DFT results

## Sr₄SbPBr₂ (I4̄m2, tetragonal), under 4 GPa
DFT-PBEsol results
remark: doubtful
static relative permittivity: 13.9

## In₂GaAlSbP₃ (Pm, monoclinic)
TASK results
hole effective mass mh* harmonically averaged over directions: 0.237 mₑ

## Ba₃Hg₂Cd₂As₄ (P3̄m1, trigonal)
DFT-PBEsol results
V/N: 28.0 A^3/atom

## BeZnSnPbBi₄ (I4̄, tetragonal)
DFT-PBEsol results
mean density of states in a window of roughly ±0.2 eV centred on EF: 0.187 states/eV per atom

## Au₂PdZn (P4/mmm, tetragonal)
DFT-r2SCAN results
ρ: 14.86 g/cm3
average nearest-neighbor distance: 2.722 Å
lattice parameter along the a axis: 3.010 Å
mean bond length between the Pd site and its 12 nearest neighbours: 2.881 Å

## Zr₂VC₃ (P3̄m1, trigonal), same cell size and shape as Ta₂VC₃
DFT-PBEsol results
basal-plane resistivity due to electron-phonon scattering at 300 K: 41.47 uOhm cm
phonon-limited electrical resistivity ρc at 300 K: 23.10 uOhm cm
EPC constant λ: 0.547
mean free path of electrons at 300 K: 4.274 nm

## Ir₄Sn₃Pb₅ (P4̄3m, cubic)
revTPSS results
mixing enthalpy with respect to Fm3̄m IrSn₂ and Fm3̄m IrPb₂: 22.07 meV per atom

## wurtzite BP (P63mc), -0.8% uniaxial strain along [11-20]
DFT-r2SCAN results
remark: without LO-TO splitting
maximum zone-center phonon frequency (no LO-TO splitting): 827 cm-1
measured: unstrained BP (zinc blende, F-43m): highest zone-centre phonon = 794 cm⁻¹ (300 K, Raman scattering)

## PdCu (P6̄m2, hexagonal)
SCAN results
mean density of states in a window of roughly ±0.2 eV centred on EF: 0.459 states/eV per atom
⟨vF⟩: 6.640 10⁵ m/s

## In₂Ga₄P₃Sb₃ (P3m1, trigonal)
PET-OMat-S (machine-learned potential) results
Hill-averaged shear modulus GH: 26.77 GPa
VRH-averaged elastic modulus E: 68.04 GPa
elastic tensor component C11: 85.41 GPa
elastic tensor component C12: 30.96 GPa
elastic tensor component C13: 27.01 GPa
elastic tensor component C33: 105.7 GPa

## ScTiRh (P6̄2m, hexagonal)
DFT-r2SCAN results
ρ: 6.011 g/cm3
average nearest-neighbor distance: 2.581 Å
lattice parameter along the a axis: 6.494 Å
cell parameter along the c axis: 4.442 Å
avg. 1NN shell distance (Rh site): 2.637 Å

## Y2NiZn (Fm-3m)
DFT-HSE06 results
remark: doubtful: it includes the strain energy of another functional's geometry
E_f: -0.35 eV atom⁻¹

## Ba₃Ca (Fm3̄m, cubic)
DFT (LDA) results
V/N: 49.2 A^3/atom

## MoPt2-type CrNi₂ (Immm, orthorhombic)
DFT-HSE06 results
lowest Γ-point phonon frequency excluding acoustic modes (imaginary reported as negative): 183.6 cm-1

## LiLa2NbO6 (R3)
DFT-HSE06 results
theoretical energy gap: 5.19 eV

## Ba₂SbAs₃Bi₂ (P1, triclinic)
DFT-r2SCAN results
remark: doubtful: the gap is so narrow that the bands may be inverted
hole effective mass mh* harmonically averaged over directions: 0.795 mₑ

## Mg₂In₂BrCl₅ (I4/mmm, tetragonal)
DFT-PBEsol results
remark: doubtful: the cell and its end members may not have kept one structure
mixing enthalpy with respect to Pm3̄m MgInCl₃ and Pm3̄m MgInBr₃: 0.888 meV per atom

## La₆SbAs₃Se₂ (C2, monoclinic)
DFT-PBEsol results
theoretical energy gap: 0.00 eV

## BTaO₄ (F4̄3m, cubic)
DFT-r2SCAN results
static relative permittivity: 4.8

## Pt₃SeS₃Te₂ (P3m1, trigonal), +1.2% equibiaxial strain in (0001)
r2SCAN+D3(BJ) results
ε⊥ (normal to the (0001) plane): -2.376 %

## Mn5Ge (P-3m1)
DFT-PBEsol results
V/N: 11.2 A^3/atom

## Zr2MnFeRu4 (I4/mmm)
DFT-PBEsol results
E_f: -0.18 eV atom⁻¹

## Ti₂MoAl₃ (Cmmm, orthorhombic)
PET-MAD-S 1.6 (machine-learned potential) results
remark: without LO-TO splitting
maximum zone-center phonon frequency (no LO-TO splitting): 336 cm-1

## Mg₂Hg₂SSe₃ (P3m1, trigonal), (101̄0)-plane biaxial strain: -3%, cell clamped out of plane
DFT-HSE06 results
lowest Γ-point phonon frequency excluding acoustic modes (imaginary reported as negative): 16.33 cm-1

## AlNbPt2 (P4/mmm)
DFT (LDA) results
mean density of states in a window of roughly ±0.2 eV centred on EF: 0.633 states/eV per atom
⟨vF⟩: 4.201 10⁵ m/s
Hill-averaged shear modulus GH: 85.90 GPa
VRH-averaged elastic modulus E: 230.5 GPa
elastic tensor component C11: 327.9 GPa
elastic tensor component C12: 171.4 GPa

## Hf3Te5Se (R3)
optB88-vdW results
bulk modulus B: 29 GPa

## half-Heusler ZrPdSn, (111)-plane biaxial strain: +2%, cell clamped out of plane
SCAN0 results
theoretical energy gap: 1.32 eV

## LaSc₃GaN₅ (R3m, rhombohedral)
DFT-r2SCAN results
V/N: 12.2 A^3/atom

## Rh2Ni3 (Immm), -1% biaxial strain in the (100) plane
DFT-PBEsol results
remark: doubtful: two programs disagree under PBEsol
direction-averaged in-plane stress σip (positive for tension): -3.274 GPa

## Cs₂PtCl₂Br₂ (Pmm2, orthorhombic), -2% equibiaxial strain in (001)
DFT-PBEsol results
static relative permittivity: 5.1

## Ta₂O₅ (Cmmm, orthorhombic), -1% equibiaxial strain in (001)
DFT-HSE06 results
theoretical lowest direct band-gap energy E_dir: 4.184 eV
measured: unstrained Ta2O5 (Amm2): band gap = 4.0 eV (powder, diffuse reflectance)

## Ga2Te3 (I41md), +1.5% biaxial strain in the (001) plane, other dimensions held
DFT-PBEsol results
total energy per atom referenced to zero strain: 2.808 meV per atom
direction-averaged in-plane stress σip (positive for tension): 0.839 GPa